DFT results

[PET-OMat-S (machine-learned potential)] Fe4Co3NiB4 (space group Amm2) (remark: without LO-TO splitting): highest Γ-point phonon frequency = 530 1/cm
[r2SCAN+D4] β-GaS, +1.5% [112̄0] uniaxial strain, lateral dimensions fixed: electron effective mass = 0.48 m_e
[r2SCAN+SOC] PdTiGe (space group P6̄2m): D(E) averaged from about 0.2 eV below to about 0.2 eV above E_F = 0.476 states/eV per atom
[MACE-MPA-0 (machine-learned potential)] Fe2PtMnNi4 (space group P4/mmm): bulk modulus = 183 GPa
[HSE06 hybrid DFT] RbHSe (space group P2₁/m): wavenumber of the lowest-lying optical phonon at the Brillouin zone centre (negative if imaginary) = 30.35 1/cm
[r2SCAN meta-GGA] Ga₆BP₆Sb (space group R3m): ρ = 4.342 g/cc, average nearest-neighbor distance = 2.299 Å, unit cell dimension a = 3.838 Å, lattice constant c = 66.25 Å, ⟨d⟩ from the B site to its 4 NNs = 2.209 Å
[GAM] Ga₃Pt₂Y₂ (space group C2/m): ΔH_f = -0.80 eV per atom
[rVV10] AsSCl (space group P1̄): m_h* (harmonic average over directions) = 0.881 m_e, G_H = 9.50 GPa, E_VRH = 23.87 GPa, Poisson's ratio (Voigt–Reuss–Hill average) = 0.257
[WC] LuHOSe (space group P2₁/m) (remark: doubtful): m_h* (harmonic average over directions) = 0.737 m_e
[GGA-PBEsol] Al₂IrSr₂ (space group C2/m): D(E) averaged from about 0.2 eV below to about 0.2 eV above E_F = 0.628 states/eV per atom
[mBJ] orthorhombic ZnSiN₂: median optical transition energy = 10.49 eV
[PET-OMAD-S (machine-learned potential)] ordered InP₀.₈₇₅Sb₀.₁₂₅ (space group P4̄m2), constrained to the In₈As₇Sb lattice: G_H = 28.13 GPa, E_VRH = 67.70 GPa, C11 = 80.48 GPa, C12 = 8.92 GPa, C13 = 24.70 GPa, C33 = 64.55 GPa
[HSE06+D3] CB₄Cl₆O (space group R3m), applied [112̄0]–[0001] shear of +3%: calculated bandgap energy = 5.39 eV
[GGA-PBEsol] Pt5Au3 (space group R-3m) (remark: doubtful): D(E) averaged from about 0.2 eV below to about 0.2 eV above E_F = 0.842 states/eV per atom
[PET-OMAD-S (machine-learned potential)] B-V2O5 (space group C2/c): volume per atom = 10.1 Å^3/atom; vs observed: V2O5 (Pmmn): volume = 12.91 Å³/atom (diffraction)
[GGA-PBEsol] Mg4Zn3CdTe8 (space group C2): volume per atom = 31.4 Å^3/atom
[GGA-PBEsol] CuHf₆TeSe (space group P6̄): calculated bandgap energy = 0.00 eV
[DFT-LDA] MnNb2S4Se2 (space group P3m1), spins ferromagnetic: magnetic moment per atom = 0.23 μ_B/atom
[r2SCAN meta-GGA] ZrHf₂Ba₂O₈ (space group C2/m): calculated bandgap energy = 4.58 eV
[r2SCAN meta-GGA] In₂NiCo₄Ru (space group R3̄m): magnetic moment per atom = 1.01 μ_B/atom
[rVV10] C10H8Cl2CuI2N2 (space group P-1), +1.5% uniaxial strain along [100] (remark: doubtful): electron effective mass = 3.47 m_e
[GGA-PBEsol] Al₂Mg₃P₄ (space group C2/c): wavenumber of the lowest-lying optical phonon at the Brillouin zone centre (negative if imaginary) = 94.73 1/cm, orientationally averaged electronic relative permittivity ε_r,∞ = 9.430, long-wavelength index of refraction (isotropic average) = 3.071
[GGA-PBEsol] Au₃RhTiHf (space group P4mm) (remark: doubtful: two programs disagree under PBEsol): index of refraction n for 193 nm light = 1.348
[HSE06+D3] C4H4N8O2 (space group P21/c), +2.4% uniaxial strain along [001], other dimensions held: calculated bandgap energy = 3.54 eV